Calculated properties

Hf2ZrC2 (R-3m) was studied in r2SCAN, where its shear modulus equals 71 GPa and its Young's modulus equals 186 GPa. beta-TaON (#14) was studied in r2SCAN, where its net moment equals 0.00 μB per atom. VMo(111) (#65) was studied in r2SCAN, where its work function equals 4.67 eV. Within the study of doping limits (r²SCAN, against HSE06's band edges), AgMg2InTe4 (#121) is found to have a n-type doping limit below the conduction-band bottom of 0.44 eV, a p-type doping limit above the valence-band top of 0.58 eV and a lower doping limit of 0.44 eV. Within HSE06, cubic perovskite SrGeO3 is found to have a calculated least direct gap of 2.73 eV and a calculated band gap with spin-orbit coupling of 2.00 eV. In experiments on it, the smallest direct gap is 3.5 eV (cubic perovskite) and the band gap is 2.7 eV (cubic perovskite). Within HSE06, AgCd2InS4 (#121) is found to have an energy of formation of -0.67 eV per atom. Sc5Se4S (#87) was studied in r²SCAN+rVV10, where its elongation of the equilibrium shape equals 1, its flatness of the equilibrium shape equals 1.01, its share of the equilibrium shape on its main form of face equals 62 %, its mean surface energy of the equilibrium shape equals 0.702 J/m², its formation energy of a 5 nm particle equals -1.778 eV per atom and its sphericity of the equilibrium shape equals 0.82. Within HSE06, as a correction to r²SCAN+rVV10, wurtzite-stannite Li2CdGeS4(010) is found to have an ionisation energy by HSE06 at the most stable face of 6.68 eV and an electron affinity by HSE06 of 3.05 eV. Within HSE06, Pb2LuTaO6 (Fm-3m) is found to have a volume of 14.3 Å³ per atom. Within r²SCAN+rVV10, Ba2CaTi3O9 (#123) is found to have an electrons' distance to the next band at their edge of 0.01 eV, a holes' least distance to the next band, among the states near their edge of 0.00 eV, a hole mass in the lightest direction of 1.90 mₑ, a hole mass in the heaviest direction of 2.26 mₑ, a distance from the holes' edge to the other spin's of 0.00 eV and a holes' distance to the next band at their edge of 0.01 eV. The (100) surface of Hf3Ni7 (P-1) (no spin) was studied in r2SCAN, where its surface energy equals 2.32 J/m². CsZnF4 (#123) was studied in r2SCAN, where its shear modulus equals 26 GPa and its Young's modulus equals 66 GPa. RuP (Pnma) was studied in r2SCAN, where its shear modulus equals 101 GPa and its Young's modulus equals 261 GPa. Within r2SCAN, NaV3O7(111) (#5) (remark: may be polar) is found to have a surface energy of 0.73 J/m². KSi2P3 (C2/c) was studied in r2SCAN, where its net moment equals 0.00 μB per atom. ScZr4N5(001) (#87) was studied in r2SCAN, where its surface energy equals 1.59 J/m².